Simulation summary

NbW2Pt2Al4 (C222), at 2 GPa by LDA (remark: doubtful: the average over energy may be far from the value at the Fermi level itself, and can even change the other way) -> D(E) averaged from about 0.2 eV below to about 0.2 eV above EF 0.711 states/eV per atom
Cs2MnBr4 (I4/mmm) by LDA (remark: not the ground state) -> volume 33.1 Å^3/atom; vs experimental value: Cs2MnBr4 (Pnma): volume = 38.27 Å³/atom (diffraction)